SiBPO₆ [#5] / r2SCAN / volume: 12 Å^3/atom
TaV₃Ru₂B₄ [#38] / r2SCAN / volume: 10 Å^3/atom
Ni₅AlSi₂ [#55] / PBE / volume: 11 Å^3/atom
NdTc2Si2 [I4/mmm] / r2SCAN / volume: 18 Å^3/atom
Cs₂VO₂(AsO₄) [#26] / LDA / volume: 18 Å^3/atom
YRhP [#62] / r2SCAN / volume: 17 Å^3/atom
Li₂VIO₇ [#2] / r2SCAN+U / volume: 11 Å^3/atom
LiH₆AsO₆ [#159] / PBEsol / volume: 7 Å^3/atom
KBaNb₂Se₆ [#187] / r2SCAN+rVV10 / volume: 27 Å^3/atom
Cs₂YGaBr₆ [#148] / r2SCAN+rVV10 / volume: 37 Å^3/atom
LiBi₂CuS₄ [#63] / r2SCAN+rVV10 / volume: 22 Å^3/atom
Pm3Ac2S4 [P-3m1] / r2SCAN+rVV10 / volume: 27 Å^3/atom
Mn4TaS8 [P1] / r2SCAN / volume: 20 Å^3/atom
RbCr2F6 [Pnma] / r2SCAN+U / volume: 15 Å^3/atom
Sr2MnFeO5 [I4mm] / r2SCAN / volume: 13 Å^3/atom
MnCoRhSi [#216] / PBE / volume: 12 Å^3/atom
NbNiAl [#63] / r2SCAN+rVV10 / volume: 14 Å^3/atom
La₂TiVO₆ [#148] / HSE06 / volume: 12 Å^3/atom
EuAlSi [#187] / r2SCAN / volume: 23 Å^3/atom
CuCoF6 [Imma] / r2SCAN+U / volume: 16 Å^3/atom
Nb₂InC MAX phase / r2SCAN / volume: 16 Å^3/atom
AlTiTaO₆ [#8] / r2SCAN / volume: 11 Å^3/atom
BaTiS₃ [#36] / r2SCAN / volume: 23 Å^3/atom; vs experimental value: BaTiS3 (P63/mmc): volume = 22.92 Å³/atom (diffraction)
ScZrSb [#139] / r2SCAN / volume: 23 Å^3/atom
BaAlSi [P213] / PBE / volume: 28 Å^3/atom
NaMgF₃ [#221] / HSE06 / volume: 12 Å^3/atom; vs experimental value: NaMgF3 (Pnma): volume = 11.21 Å³/atom (200 K, diffraction)
PaTi₂Si₂C [#123] / r2SCAN / volume: 16 Å^3/atom
AuSBr₇ [#8] / r2SCAN+rVV10 / volume: 32 Å^3/atom
MgIn₅ [#164] / r2SCAN / volume: 25 Å^3/atom
Li₂CoOS [#26] / r2SCAN / volume: 12 Å^3/atom
LaBiTe₃ [#12] / r2SCAN+rVV10 / volume: 35 Å^3/atom
orthorhombic NiSe₂ / r2SCAN / volume: 19 Å^3/atom; vs experimental value: NiSe2 (Pa-3): volume = 17.65 Å³/atom (diffraction)